Calculated properties

Within r²SCAN, Zr2V3C2N3 (I4mm) is found to have a DOS within ~0.2 eV of E_F of 0.666 states/eV per atom.
VW4N5 (P-6m2) (-1.5% biaxial strain in the (0001) plane) was studied in PBE, where its DOS within ~0.2 eV of E_F equals 0.452 states/eV per atom, its strain-induced change in total energy equals 9.820 meV/atom and its direction-averaged in-plane stress σ_ip (positive for tension) equals -10.67 GPa.
Within r²SCAN, β-FeB (Pnma) (+1% biaxial strain in the (001) plane) is found to have a DOS within ~0.2 eV of E_F of 0.570 states/eV per atom, a spin polarization P close to the Fermi level of -44.20 % and a maximum site-projected spin moment of 2.110 Bohr magnetons. In experiments on unstrained FeB (Pnma), the ordered moment is 1.1 μB (for Fe, 4 K, magnetisation).
Within PBEsol, trigonal ZrTiWN3 (P3m1) is found to have a DOS within ~0.2 eV of E_F of 0.448 states/eV per atom.
Within PBE+D3(BJ), trigonal ZrTe2 (P-3m1) (on the lattice of IrTe2) is found to have a DOS within ~0.2 eV of E_F of 0.414 states/eV per atom, an average electron speed at the Fermi level of 4.492 10⁵ m/s, a direction-averaged Drude plasma frequency of 3.261 eV, an ω_p (basal plane) of 3.609 eV, an ω_p ∥ c of 2.420 eV and a direction-averaged resistivity scaling figure of merit (ρ_0λ) of 25.21 10⁻¹⁶ Ω m².
Within r²SCAN, cubic Cd2PdIn (F-43m) is found to have a DOS within ~0.2 eV of E_F of 0.230 states/eV per atom and an average electron speed at the Fermi level of 13.06 10⁵ m/s.
hexagonal WNbS4 (P-6m2) was studied in PBE+D3(BJ), where its DOS within ~0.2 eV of E_F equals 0.422 states/eV per atom.
Within WC, orthorhombic MnNi3 (Pmmm) is found to have a DOS within ~0.2 eV of E_F of 1.217 states/eV per atom, an average electron speed at the Fermi level of 2.064 10⁵ m/s, a spin polarization P close to the Fermi level of -30.98 % and a maximum site-projected spin moment of 3.299 Bohr magnetons. As measured, MnNi3 (Pm-3m) has an ordered moment of 3.18 μB (for Mn, ordered alloy, average Mn moment).